Calculated properties

In the lab, SrLaI4 (C2/c) shows a volume of 38.87 Å³/atom (diffraction). r²SCAN+rVV10 gives SrLaI4 (No. 15) a V/N of 38.8 A^3/atom.
r²SCAN predicts that AcGeF7 (No. 11) has an electron band mass of 0.62 m₀.
r²SCAN predicts that SrGa2Al2 (No. 139) has a worst-axis ρ_0λ of 41.8 ×10⁻¹⁶ Ω m².
r²SCAN gives BaV(BF4)F6 (No. 62) an average Ba Bader charge of 1.82 e, an average V Bader charge of 2.65 e, an average B Bader charge of 2.53 e and an average F Bader charge of -0.70 e.
r²SCAN predicts that RbMn(SeO4)2 (No. 2) has an electron effective mass m_n* (density of states) of 15 m₀, an electron effective density of states (Nc) at 300 K of 1.5e+21 cm⁻³, a gap to the next-higher conduction band in the same spin channel of 1.09 eV, an effective hole mass of 5.8 m₀, a m*_DOS,h of 9.0 m₀ and a N_v at 300 K of 6.8e+20 cm⁻³.
r²SCAN+U gives CoP4O11 (No. 14) an E_VBM − E_VBM(opposite spin) of 0.98 eV and a conduction band edge splitting ΔE_c between spin channels of 0.75 eV.
r²SCAN+rVV10 gives AgSe4 (No. 14) a reflectance at 450 nm of 42 %, a reflectance at 550 nm of 54 %, a reflectance at 633 nm of 58 % and a reflectance at 650 nm of 58 %.
r²SCAN predicts that Mg5In5Sn2 (No. 12) has a real part ε_1 of the complex permittivity for 633 nm light of -33 and an imaginary part of the dielectric constant at a wavelength of 633 nm of 29.